First-principles data

With revTPSS, we obtain for orthorhombic ordered Sn0.5Si0.5O2 (No. 65) (-1.2% (010) biaxial strain) a volume of 9.9 Å³/atom. With SevenNet-0 (machine-learned potential), we obtain for rhombohedral NaNbO3 (sodium niobium oxide) (No. 161) a volume of 12.6 Å³/atom. In experiments on it, the volume is 11.93 Å³/atom (84 K, diffraction).